DFT results

* Li2HfWO6 [R3], +1.2% uniaxial strain along [0001]: HSE06@PBE theoretical Eg 4.84 eV
* Zn4TeSSe2 [P3m1], +1% biaxial strain in the (0001) plane: r2SCAN meta-GGA hole conductivity effective mass (directional harmonic mean) 0.325 mₑ, E_strain 1.798 meV/atom, avg. in-plane stress (+ = tension) 1.262 GPa
* Ta2TiN3 [P-6, No. 174]: DFT (PBE) theoretical Eg 0.00 eV
* Pt4Si3Ge [Pm, No. 6], -3% biaxial strain parallel to (001): PET-OMAD-S (machine-learned potential) E_strain 22.57 meV/atom, avg. in-plane stress (+ = tension) -8.001 GPa
* BiCuSeO [P4/nmm, No. 129], at 5 GPa: DFT-LDA volume per atom 16.0 Å3/atom
* WVC [Pna2_1, No. 33]: DFT (PBE) DOS within ~0.4 eV of EF 0.538 states/eV per atom
* KIr4O8 [I4/m, No. 87], uniaxial [001] strain of +1%: DFT (PBE) lattice parameter along the a axis 10.05 Å, lattice parameter c 3.245 Å, theoretical density 9.487 g cm⁻³, mean nearest-neighbour distance 2.078 Å, minimum first-shell distance around Ir 1.971 Å, longest Ir bond length in the first coordination shell 2.087 Å; vs observed: unstrained KIr4O8 (I4/m): a = 10.049, c = 3.15 Å (110 K, diffraction)
* Pb2SSe [P-3m1, No. 164]: DFT (PBEsol) effective mass of electrons 0.23 mₑ
* TaNb2VC2 [Cm, No. 8]: MACE-MPA-0 (machine-learned potential) (remark: without LO-TO splitting) highest phonon wavenumber at q = 0 (without LO–TO splitting) 582 cm-1
* Ag3Cu3Sn2 [Pmm2], +1.5% biaxial strain in the (100) plane, other dimensions held: r2SCAN meta-GGA DOS within ~0.2 eV of EF 0.265 states/eV per atom, avg. in-plane stress (+ = tension) 2.650 GPa
* ZrS2, 2D form, -2% equibiaxial in-plane strain: SevenNet-0+D3(BJ) (machine-learned potential) E_strain 8.138 meV/atom, mean in-plane stress (σxx + σyy)/2 (negative in compression) -1.751 N/m
* FeNi5 [P-3m1, No. 164]: PET-OMat-S (machine-learned potential) bulk elastic modulus 177 GPa
* TaPI [P-6m2, No. 187], P-6m2-type order, 35% pairs of dissimilar atoms: r2SCAN+D3(BJ) DOS within ~0.4 eV of EF 0.543 states/eV per atom, relative energy taking the P-6m2 atomic ordering with 30% unlike-species pairs as zero -102.2 meV/atom
* K3Cl2Br [Immm, No. 71]: PET-OMat-S+D3(BJ) (machine-learned potential) volume per atom 32.3 Å3/atom
* rutile WO2 [P42/mnm], -2% biaxial strain in the (110) plane: r2SCAN+SOC theoretical Eg 0.00 eV
* Ti2W2AlC3 [P3m1], -2% uniaxial strain along [0001]: r2SCAN meta-GGA DOS within ~0.4 eV of EF 0.273 states/eV per atom, E_strain 5.072 meV/atom, uniaxial normal stress (compression negative) -6.633 GPa
* C [Fd-3m], at 4 GPa: PBE0 theoretical minimum direct band gap 7.866 eV; vs observed: C (diamond, Fd-3m) at ambient pressure: smallest direct gap 7.12 eV (onset of direct absorption, natural diamond, optical absorption)
* SnSi7 [P-4m2, No. 115], keeping the GeSi7 lattice: DFT-LDA (remark: doubtful: the gap is so narrow that the bands may be crossed or inverted) theoretical Eg 0.06 eV
* Ga3Al3NAs5 [Pmm2, No. 25], -0.8% biaxial strain parallel to (001): DFT (PBE) lattice parameter along the a axis 3.901 Å, unit-cell parameter b 3.901 Å, lattice parameter c 16.65 Å, theoretical density 4.448 g cm⁻³, mean nearest-neighbour distance 2.374 Å, minimum first-shell distance around Ga 2.163 Å
* SnSi3C2Ge2 [P3m1, No. 156]: GFN1-xTB (tight binding) DOS within ~0.4 eV of EF 0.116 states/eV per atom
* PbHgSTe [Pmm2, No. 25]: DFT (PBEsol) volume per atom 28.9 Å3/atom
* GeSiO4 [C2, No. 5], +1.6% biaxial strain parallel to (001): DFT (PBE) E_strain 1.807 meV/atom, avg. in-plane stress (+ = tension) 1.110 GPa
* Mn2PBr [Cm, No. 8], uniaxial ε_[100] = +2%, ε⊥ = 0: DFT (PBEsol) theoretical Eg 0.00 eV
* Na3OBr [Pm-3m]: DFT (PBE) effective mass of electrons 0.30 mₑ